Crystal  Space group  Case  lab value  Method  Remark  Result
YAu4Cu2  #139  -  -  r²SCAN  -  DOS within ~0.2 eV of E_F 0.477 states/eV per atom
Hf2WSi2Ge  #65  -  -  optB88-vdW  -  DOS within ~0.2 eV of E_F 0.555 states/eV per atom
gamma-Cu3Sn  Fm-3m  -  -  PBEsol+D3(BJ)  -  DOS within ~0.2 eV of E_F 0.206 states/eV per atom; average Fermi velocity 12.74 10⁵ m/s
Cd2Zn3Ga3  #155  +1% (0001) biaxial strain  -  r²SCAN  doubtful  DOS within ~0.2 eV of E_F 0.324 states/eV per atom
Mn8C  #225  -  -  GGA-PBEsol  doubtful  DOS within ~0.2 eV of E_F 1.017 states/eV per atom; DOS spin polarization near E_F -16.11 %; G_H 112.5 GPa; Hill Young's modulus E_H 286.6 GPa; C11 293.4 GPa; C12 169.8 GPa
Cd4SnSe2Te3  #166  -  -  optPBE-vdW  doubtful  DOS within ~0.2 eV of E_F 0.280 states/eV per atom
Ti6IrCo  #139  [110]–[001] shear strain: +2.25%  -  GGA-PBEsol  -  DOS within ~0.2 eV of E_F 1.213 states/eV per atom; DOS spin polarization near E_F -1.21 %; maximum atom-resolved spin moment 0.676 Bohr magnetons; strain energy per atom 2.189 meV/atom; shearing stress 2.054 GPa
Sc6PtS2  P-62m  -  -  r²SCAN  -  DOS within ~0.2 eV of E_F 1.040 states/eV per atom
BaPtGe2  #166  with the lattice vectors of BaNiGe2  -  BLYP  -  DOS within ~0.2 eV of E_F 0.433 states/eV per atom; average Fermi velocity 6.065 10⁵ m/s
alpha-MoB2  P6/mmm  +1.5% biaxial strain in the (11-20) plane  -  r2SCAN-L  -  DOS within ~0.2 eV of E_F 0.543 states/eV per atom; average Fermi velocity 5.939 10⁵ m/s; strain energy per atom 7.114 meV/atom; mean in-plane stress (negative in compression) 8.895 GPa
BeSn2ZnTe4  #12  -2% (001) biaxial strain  -  MS0  -  DOS within ~0.2 eV of E_F 0.285 states/eV per atom
Mn2N  P63/mmc  -  -  HSE06  -  DOS within ~0.2 eV of E_F 0.472 states/eV per atom; G_H 218.2 GPa; Hill Young's modulus E_H 531.9 GPa; C11 578.8 GPa; C12 155.5 GPa; C13 162.8 GPa
Ru6PtNi2  #164  6 GPa  -  r2SCAN+SOC  -  DOS within ~0.2 eV of E_F 1.206 states/eV per atom
Ni3Ag2Ga  Cmmm  -  -  r²SCAN  -  DOS within ~0.2 eV of E_F 0.463 states/eV per atom
Ga2Al3N4P  I-4m2  -  -  GGA-PBEsol  -  DOS within ~0.2 eV of E_F 0.029 states/eV per atom
Pu2Rh2In  P4/mbm  -  -  GGA-PBEsol  -  DOS within ~0.2 eV of E_F 2.723 states/eV per atom; DOS spin polarization near E_F 82.16 %; maximum atom-resolved spin moment 4.561 Bohr magnetons
NbV5  #65  -0.5% (001) biaxial strain  -  EV93  -  DOS within ~0.2 eV of E_F 1.681 states/eV per atom
Pt5NiPdSi2  #119  -  -  HSE06  -  DOS within ~0.2 eV of E_F 0.401 states/eV per atom
Rb2CuMnCl6  #164  -  -  LDA  -  DOS within ~0.2 eV of E_F 0.501 states/eV per atom; DOS spin polarization near E_F 92.56 %; maximum atom-resolved spin moment 4.012 Bohr magnetons
Fe5Ge  #164  -  -  r²SCAN  -  DOS within ~0.2 eV of E_F 0.642 states/eV per atom; DOS spin polarization near E_F -40.34 %; maximum atom-resolved spin moment 2.614 Bohr magnetons
HfNi6As  #123  -  -  r²SCAN  -  DOS within ~0.2 eV of E_F 0.467 states/eV per atom
BaPd2Sb2  #12  3 GPa  -  SOGGA  -  DOS within ~0.2 eV of E_F 0.433 states/eV per atom
MnCo  #166  -  -  GGA-PBEsol  not the ground state; doubtful  DOS within ~0.2 eV of E_F 1.695 states/eV per atom; average Fermi velocity 3.127 10⁵ m/s; total energy with respect to the CsCl structure type 18.79 meV/atom
Ru2CuAl  P4/mmm  -  -  r²SCAN  -  DOS within ~0.2 eV of E_F 0.773 states/eV per atom; G_H 112.3 GPa; Hill Young's modulus E_H 290.1 GPa; C11 431.8 GPa; C12 75.04 GPa; C13 190.9 GPa
Ti2Sn  #194  [1-100]–[0001] shear strain: +3.6%  -  GGA-PBEsol  doubtful: the average over energy may be far from the value at the Fermi level itself, and can even change the other way  DOS within ~0.2 eV of E_F 0.618 states/eV per atom
CsLaGe2O6  #123  with the lattice vectors of CsLaSn2O6  -  rSCAN  -  DOS within ~0.2 eV of E_F 0.207 states/eV per atom
Pd8Mn  #139  -  -  AM05  -  DOS within ~0.2 eV of E_F 1.425 states/eV per atom; DOS spin polarization near E_F 10.81 %; maximum atom-resolved spin moment 3.848 Bohr magnetons
full-Heusler FeCo2Ga  -  -  -  mBEEF  -  DOS within ~0.2 eV of E_F 0.333 states/eV per atom; average Fermi velocity 5.317 10⁵ m/s; DOS spin polarization near E_F 18.29 %; maximum atom-resolved spin moment 2.865 Bohr magnetons
PtCo3  Pm-3m  -2.4% biaxial strain in the (110) plane  unstrained PtCo3 (phase not stated): magnetic anisotropy constant 2 MJ/m³ (298 K)  LDA  -  DOS within ~0.2 eV of E_F 1.276 states/eV per atom; average Fermi velocity 3.093 10⁵ m/s; DOS spin polarization near E_F -40.94 %; maximum atom-resolved spin moment 1.545 Bohr magnetons; magnetocrystalline anisotropy energy (positive for an easy axis) 0.293 meV/atom; MCA energy density (+ easy axis, − easy plane) 4.265 MJ/m³
MnPt6Ni  #123  -  -  HISS  -  DOS within ~0.2 eV of E_F 0.485 states/eV per atom; DOS spin polarization near E_F 14.02 %; maximum atom-resolved spin moment 4.380 Bohr magnetons
CoPd  #166  3 GPa  CoPd (alloy, Fm-3m) at ambient pressure: ordered moment 2 μB (for Co, neutron diffuse scattering)  LDA  -  DOS within ~0.2 eV of E_F 1.087 states/eV per atom; average Fermi velocity 3.590 10⁵ m/s; DOS spin polarization near E_F -72.47 %; maximum atom-resolved spin moment 1.836 Bohr magnetons; magnetocrystalline anisotropy energy (positive for an easy axis) 0.133 meV/atom; MCA energy density (+ easy axis, − easy plane) 1.697 MJ/m³
Co4N  #221  +1% [001] uniaxial strain  Co4N (Pm-3m): ordered moment 1.75 μB (film, for Co, 17 K, polarised neutron reflectivity at 0.5 T)  GGA-PBEsol  -  DOS within ~0.2 eV of E_F 1.349 states/eV per atom; DOS spin polarization near E_F -78.94 %; maximum atom-resolved spin moment 1.902 Bohr magnetons; magnetocrystalline anisotropy energy (positive for an easy axis) -0.006 meV/atom; MCA energy density (+ easy axis, − easy plane) -0.095 MJ/m³; orbital magnetic moment of the most magnetic element 0.064 Bohr magnetons